Calculated properties

| Formula | Symmetry | System | Theory | Remark | Result | observed |
|---|---|---|---|---|---|---|
| orthorhombic Cr₃F₇ (chromium fluoride) | #63 | - | r²SCAN+U | - | volume per atom 13.3 Å^3/atom | - |
| tetragonal MgV₂O₄ (magnesium vanadium oxide) | #88 | - | r²SCAN+U | - | shear modulus μ 71 GPa; modulus of elasticity 187 GPa | - |
| triclinic LiWSe₂ (lithium tungsten selenide) | #2 | - | r²SCAN | - | bulk modulus B_0 75 GPa | - |
| rhombohedral Al₂BO₃F₃ | #155 | - | HSE06 | - | computed lowest direct bandgap 7.11 eV | - |
| tetragonal K₂WTcO₆ (potassium tungsten technetium oxide) | #123 | - | r²SCAN | - | volume per atom 12.1 Å^3/atom | - |
| rhombohedral K-Cd-Bi compound KCd₄Bi₃ | #166 | - | r²SCAN | - | crystal density 6.98 g/cm3; cohesive energy 1.66 eV/atom; density of states at the Fermi energy 0.106 per eV per atom | - |
| cubic CaPoF₆ | #225 | - | HSE06 | - | net spin moment 0.00 μB per atom | - |
| silver orthoborate-II | #167 | - | r²SCAN | - | shear modulus μ 16 GPa; modulus of elasticity 44 GPa | - |
| tetragonal CsAg₂As (cesium silver arsenide) | #141 | - | r²SCAN+rVV10 | - | volume per atom 33.8 Å^3/atom | - |
| Heusler MnNi₂Sb | #225 | - | PBEsol | the magnetic order is undecided | highest magnetic moment on any atom 3.43 Bohr magnetons; magnetisation μ_0M 0.85 T; magnitude of the spin polarisation of the Fermi-level density of states 8 %; energy by which FM order is favored over the best competing order 3 meV per magnetic atom | saturation moment per atom 0.8175 μB (low-temperature magnetization) |
| MgAl2TiO6 | R3 | - | G0W0 with the Bethe-Salpeter equation (from r²SCAN) | - | computed optical band gap (G0W0-BSE) 4.94 eV; lowest direct excitonic transition energy from G₀W₀ and the Bethe–Salpeter equation 4.98 eV; computed exciton binding energy E_b accounted for in the optical band gap 1.28 eV | - |
| monoclinic rubidium tetrabromoaurate | #14 | gap: HSE06, wavelength: 589, thickness: 500 | r²SCAN+rVV10 with independent particles and HSE06's gap | - | ion-clamped dielectric constant within the independent-particle approximation (IPA) 4.62 | - |